Computed values

* Nb2WB2 (space group P4/mbm), (211) surface: r2SCAN γ_surf 3.41 J/m2
* CuNi3O5 (space group Cm): r2SCAN crystallographic density D_x 6.09 g/cc, formation energy ΔE_cp relative to the most competing phases 213 meV/atom, cohesive energy per atom 4.40 eV atom⁻¹
* Zr2Si2Te3Se4 (space group P-1): r²SCAN+rVV10 crystallographic density D_x 4.62 g/cc, formation energy ΔE_cp relative to the most competing phases 34 meV/atom, cohesive energy per atom 4.48 eV atom⁻¹
* TaRh2B2 (space group P3_121): r2SCAN crystallographic density D_x 11.07 g/cc, formation energy ΔE_cp relative to the most competing phases 282 meV/atom, cohesive energy per atom 6.58 eV atom⁻¹, total density of states (TDOS) at E_F 0.45 per eV per atom
* Y3Ta9O26F (space group P2_1/m): r²SCANh computed bandgap 0.45 eV
* Mg2SeS (space group Pnma): r2SCAN K_0 46 GPa
* Sc4SiTe3 (space group P2/c): r2SCAN atomic volume 24.4 Å^3/atom
* CsNaPdTe2 (space group Imm2): r²SCAN+rVV10 magnetization M 0.00 μB/atom
* Pt14Te25 (space group P3): optB86b-vdW atomic volume 24.5 Å^3/atom
* gamma-CuI (space group F-43m): HSE06+D3 atomic volume 26.5 Å^3/atom [measured: volume 27.74 Å³/atom (diffraction)]
* CaIr2O6 (space group P-31m): r2SCAN computed minimum direct energy gap 0.55 eV
* La8Ti7TcSb8O48 (space group P312): r2SCAN crystallographic density D_x 5.54 g/cc, formation energy ΔE_cp relative to the most competing phases 6 meV/atom, cohesive energy per atom 5.93 eV atom⁻¹
* Mg6Ti9N16 (space group R-3m): r2SCAN ΔH_f -1.56 eV atom⁻¹
* CoIr2 (space group P-3m1): r2SCAN shear elastic modulus 178 GPa, Young's modulus of elasticity 449 GPa
* ordered ZnSn0.5Si0.5N2 (space group Pc): HSE06 computed bandgap 2.93 eV
* Zn2Mo3O8 (space group P63mc): the study of doping limits (r²SCAN, against HSE06's band edges) Fermi-level limit for hole doping, measured upward from the top of the valence band 0.73 eV, n-type doping limit below the conduction band minimum -0.08 eV
* K12(AsO5)(AsO4)3 (space group P1): HSE06 computed minimum direct energy gap 5.00 eV, computed band gap with SOC 5.00 eV
* Lu2NiGe6 (space group C2/m): r2SCAN crystallographic density D_x 8.55 g/cc, formation energy ΔE_cp relative to the most competing phases -24 meV/atom, cohesive energy per atom 4.57 eV atom⁻¹, total density of states (TDOS) at E_F 0.22 per eV per atom
* ilmenite-type lithium metatantalate: HSE06 computed minimum direct energy gap 6.11 eV [measured: LiTaO3 (R3c): smallest direct gap 4.9 eV (298 K)]
* TiSi2-type titanium digermanide, (100) surface: r2SCAN vacuum work function 4.61 eV
* La2Ti3O9 (space group C2/m): HSE06 computed band gap with SOC 3.56 eV
* Sc2GeSe (space group I4_1/amd): r2SCAN magnetization M 0.00 μB/atom
* Ca2MnO4 (space group Pbam): HSE06 (remark: the magnetic order is undecided) magnetization M 0.00 μB/atom
* NbFeOsAl (space group F-43m): r²SCANh atomic volume 13.8 Å^3/atom